DFT results

compound & space group & theory & remark & volume [Å³ per atom] & expt. \\
\hline
Co3Se4 & C2/m & HISS & - & 17.6 & volume 16.29 Å³/atom (diffraction) \\
CaCdI$_4$ & #12 & r2SCAN+D3(BJ) & - & 38.4 & - \\
Li2B2Se3S & C2 & GGA-PBEsol & - & 16.6 & - \\
Ba$_2$In$_2$O$_5$ (barium indate) & #12 & SevenNet-l3i5+D3(BJ) (machine-learned potential) & - & 17.5 & Ba2In2O5 (Ima2): volume 16.97 Å³/atom (diffraction) \\
TaIr$_2$RuSi$_2$ & #107 & r2SCAN+D3(BJ) & - & 13.5 & - \\
Re$_3$Fe$_3$Ga$_2$ & #47 & PET-OMat-S (machine-learned potential) & - & 13.6 & - \\
Ba$_2$BiNbO$_6$ & #12 & GGA-PBEsol & - & 15.5 & - \\
Ti$_2$IrCo$_2$PtAl$_2$ & #115 & GGA-PBEsol & - & 13.4 & - \\
MnCo$_2$Ge & #139 & SevenNet-0 (machine-learned potential) & - & 11.8 & - \\
LaYbS3 & Cmcm & r2SCAN meta-GGA & doubtful: two programs disagree under PBEsol & 23.7 & volume 23.58 Å³/atom (diffraction) \\
Ta10IrPd & P-1 & MS0 & - & 16.9 & - \\
BaSrAl4Ge4 & Cmmm & GGA-PBEsol & - & 22.1 & - \\
Cu$_4$SiGeS$_6$ & #1 & HSE06 hybrid DFT & - & 18.1 & - \\
Ca4MgTe5 & R-3m & PET-MAD-S 1.6 (machine-learned potential) & - & 31.2 & - \\
Ca2TeF2 & Fmmm & PET-MAD-S 1.6 (machine-learned potential) & - & 19.6 & - \\
Pd$_3$Al & #140 & PET-OMat-S (machine-learned potential) & - & 14.9 & - \\
LiTiSi$_2$O$_6$ & #15 & r2SCAN+D3(BJ) & - & 10.4 & - \\
EuCo$_2$P$_2$ & #139 & r2SCAN meta-GGA & doubtful: it relaxed to a cell whose proportions differ from the given one's by over 8% & 15.4 & - \\
Ba$_2$CrO$_3$F & #129 & PET-OMat-S (machine-learned potential) & - & 16.3 & - \\
Co2Ni3Cu2Al7 & Amm2 & EAM (force field) & - & 13.4 & - \\
Mg$_5$In$_4$Al & #123 & PET-OMAD-S (machine-learned potential) & - & 21.7 & - \\
Zr$_2$FeSi$_2$ & #12 & r2SCAN meta-GGA & - & 16.0 & - \\
CaMg2Ag4 & I4/mmm & r2SCAN meta-GGA & - & 20.3 & - \\
Al$_3$InSe$_{10}$ & #1 & PET-MAD-S 1.6+D3(BJ) (machine-learned potential) & - & 25.9 & - \\